First-principles data

BaSnPbO3 in Cc; GGA-PBEsol; K_0: 34 GPa
CdSe in Cmc21; r²SCAN; K_0: 52 GPa; vs expt.: CdSe (wurtzite, P63mc): bulk modulus 53 GPa
MgFeO2 in P4/mmm; GGA-PBEsol; K_0: 172 GPa
RbKCd2As2 in P-3m1; PET-OMAD-S (machine-learned potential); K_0: 28 GPa
Ca2Au2AsP in P3m1; PET-MAD-S 1.6 (machine-learned potential); K_0: 68 GPa
Na2O in Fm-3m; PET-OMAD-S (machine-learned potential); K_0: 49 GPa; vs expt.: bulk modulus 55.6 GPa (synchrotron powder X-ray diffraction in a diamond anvil cell)
Ga2Al2BP5 in R3m; GFN1-xTB (tight binding); K_0: 81 GPa
RuNi2Ag in R-3m; GGA-PBEsol; K_0: 207 GPa
HfRuGa5 in P4/mmm; PET-OMat-S (machine-learned potential); K_0: 108 GPa
BaPdInSn2 in I4mm; GGA-PBEsol; K_0: 62 GPa
Sr3Al2O6 in I4/mmm; GGA-PBEsol; K_0: 131 GPa
Nb2Zn in P4/nmm; PET-OMAD-S (machine-learned potential); K_0: 133 GPa
zinc-blende GaP in F-43m; AFQMC; K_0: 92 GPa; vs expt.: bulk modulus 89.3 GPa
CsRbLi4AsP in Pmm2; PET-MAD-S 1.6+D3(BJ) (machine-learned potential); K_0: 21 GPa
AgAuSn in R-3m; PET-OMAD-S (machine-learned potential); K_0: 73 GPa
YScIrZn in F-43m; HSE; K_0: 111 GPa
K2CaZrS4 in P2/m; GGA-PBEsol; K_0: 46 GPa
HfMn2Pt9 in P-3m1; r²SCAN; K_0: 234 GPa
Ba2CeRuO6 in Fm-3m; GGA-PBEsol; K_0: 153 GPa
La2CuAuZn4SnGe in Amm2; GGA-PBEsol; K_0: 88 GPa
La2Ni2GeSi in P-6m2; DFT-LDA; K_0: 104 GPa
In3BP4 in P-4m2; GGA-PBEsol; K_0: 80 GPa
CsNaMg2SbAs in Imm2; GGA-PBEsol; K_0: 19 GPa
Hf2GaB6 in P6/mmm; MACE-MPA-0 (machine-learned potential); K_0: 212 GPa